Calculated properties

Crystal & Symmetry & System & Theory & Remark & Result & measured \\
\hline
CaPtSn & P213 & on the lattice of SrPtSn & DFT (LDA) & - & mean density of states in a window of roughly ±0.4 eV centred on E_F 0.495 states/eV per atom & - \\
orthorhombic NiMn & Cmmm, orthorhombic & - & MEAM (force field) & - & G_H 56.90 GPa; E_VRH 152.8 GPa; polycrystalline Poisson's ratio ν (Hill average) 0.343; polycrystalline longitudinal sound velocity 5.435 km s⁻¹; transverse sound velocity v_t of the polycrystalline aggregate 2.656 km s⁻¹; Debye temperature (elastic) 391.3 K & NiMn (L1_0, P4/mmm): Debye temperature 422 K (calorimetric, low-temperature specific heat) \\
rhombohedral AlIrF6 & R-3, rhombohedral & - & SevenNet-0 (machine-learned potential) & - & volume 12.3 Å3/atom & - \\
α-GeSe & - & biaxially strained by +1.5% in the (001) plane & DFT-HSE06 & - & calculated VBM–CBM gap 1.35 eV & unstrained GeSe (Pnma): band gap 1.2 eV (optical) \\
triclinic Sn2WS4Se2 & P1, triclinic & P1-ordered & DFT (LDA) & doubtful: the gap is so narrow that the bands may be crossed or inverted & calculated VBM–CBM gap 0.02 eV & - \\
tetragonal AlLaSrO4 & I4mm, tetragonal & - & TPSS & doubtful & hole eff. mass (directional harmonic avg.) 1.389 m₀ & - \\
Pb9Sb8S21 & C2/c & - & DFT-r2SCAN & - & calculated VBM–CBM gap 1.83 eV & band gap 1.5 eV (powder, diffuse reflectance absorption edge) \\
rhombohedral Be2BO3H & R-3c, rhombohedral & biaxially strained by +1.5% in the (0001) plane & DFT-r2SCAN & - & CBM effective mass 1.36 m₀ & - \\
tetragonal TiHfCa3O7 & I4mm, tetragonal & pressurized to 8 GPa & GW (G₀W₀@r2SCAN) & - & calculated VBM–CBM gap 3.82 eV & - \\
trigonal PbBeNa2P2 & P3m1, trigonal & biaxially strained by -1% in the (0001) plane & B1WC & - & calculated direct band gap 1.285 eV; ΔE vs. the undeformed cell 2.105 meV atom⁻¹; mean in-plane normal stress in the tension-positive convention -1.441 GPa & - \\
orthorhombic V2Ti2CN3 & Cmmm, orthorhombic & +3.6% uniaxial deformation along [001], cell otherwise fixed & TM & - & calculated VBM–CBM gap 0.00 eV & - \\
orthorhombic Al2Ni2PtCu & Amm2, orthorhombic & - & EAM (force field) & - & K_0 114 GPa & - \\